DFT results

| crystal | space group | case | theory | cell volume per atom [Å³ per atom] | experiment |
|---|---|---|---|---|---|
| ceria (CeO2) | Fm-3m | - | DFT (PBEsol) | 13.1 | volume 13.19 Å³/atom (295 K, diffraction) |
| cubic CuAgO | F-43m, no. 216 | - | DFT (PBE) | 13.9 | - |
| FeCo2NiSi8 | P4/mmm | at 4 GPa | GFN1-xTB (tight binding) | 13.7 | - |
| orthorhombic CsInVF5 | Imma, no. 74 | - | PBE+U | 20.9 | - |